Calculated properties

Formula  Space group  Method  V/N [A^3/atom]  experiment
orthorhombic N₄Pu₂U  Pbam, #55  r2SCAN meta-GGA  15  -
tetragonal B₁₃CoLu₄  P4/mnc, #128  r2SCAN meta-GGA  10  volume 10.61 Å³/atom (diffraction)
trigonal Fe₈HfNb₃  P3m1, #156  r2SCAN meta-GGA  14  -
ScWReO8  P3m1  r²SCAN+rVV10  16  -
monoclinic Ba₂Se₄SrY  P2/m, #10  r²SCAN+rVV10  31  -
orthorhombic AgGe₂Sr  Pnma, #62  r2SCAN meta-GGA  23  -
rhombohedral CdF₁₂Li₆  R3̄, #148  r2SCAN meta-GGA  11  -
monoclinic InNiS₃Zr  P2₁/m, #11  r2SCAN meta-GGA  21  -
V3Ni12Al  P-6m2  r2SCAN meta-GGA  11  -
tetragonal Au₃Mg₄Rh  P4/mmm, #123  r2SCAN meta-GGA  17  -
orthorhombic CrHfNb  Imma, #74  r2SCAN meta-GGA  18  -
PaCm2O6  Immm  r2SCAN meta-GGA  13  -
monoclinic La₅Sb₆Sr  C2/m, #12  r²SCAN+rVV10  35  -
tetragonal BaCaF₁₀Sc₂  I4/mmm, #139  r2SCAN meta-GGA  12  -
tetragonal AsNi₂PSr  I4mm, #107  r2SCAN meta-GGA  18  -
orthorhombic AlCo₂Dy₆  Immm, #71  r2SCAN meta-GGA  24  -